Simulation summary

PBEsol gives ilmenite-type zinc tin trioxide (+2.4% uniaxial strain along [0001]) a calculated min. direct gap of 1.479 eV. In the lab, unstrained ZnSnO3 (R-3) shows a band gap of 3.7 eV (powder, optical absorption).